compound  symmetry  method  cell volume per atom [Å3/atom]  observed
cubic InPd3  Pm-3m  PBE  16.6  -
hexagonal caesium (Cs)  P6_3/mmc  LDA  101.3  Cs (Im-3m): volume = 110.45 Å³/atom (5 K, diffraction)
orthorhombic SnZn6La2Ge2  Amm2  PBEsol  19.5  -
monoclinic NiFeS4  P2/m  LDA  13.5  -
orthorhombic elemental lithium (Li)  Cmcm  PET-OMat-S (machine-learned potential)  20.1  Li (Im-3m): volume = 21.63 Å³/atom (293 K, diffraction)
rhombohedral HgCdSSe  R3m  PBEsol  26.8  -
rhombohedral ordered Cd0.5Zn0.5Se  R3m  PET-OMAD-S+D3(BJ) (machine-learned potential)  24.4  -
monoclinic ordered In0.5Ga0.5N  Cm  PBEsol  13.3  -
HfNb2VC4  R3m  PET-MAD-S 1.6 (machine-learned potential)  11.0  -
trigonal PdRb2C2  P-3m1  PET-OMat-S+D3(BJ) (machine-learned potential)  26.2  volume = 26.30 Å³/atom (diffraction)
rhombohedral Al4Ga4Sb7As  R3m  PET-MAD-S 1.6 (machine-learned potential)  28.4  -
WPb2  P6222  PET-OMAD-S (machine-learned potential)  21.7  -
iron pyrite (ferrous disulfide)  -  PBEsol  12.6  volume = 13.24 Å³/atom (diffraction)
Al2TeSe  P-6m2  LDA+SOC  26.8  -
cubic rubidium hexaiodostannate(IV)  -  BLYP  52.3  volume = 43.36 Å³/atom (diffraction)
Li2TiO3  C2/c  PBEsol  8.5  -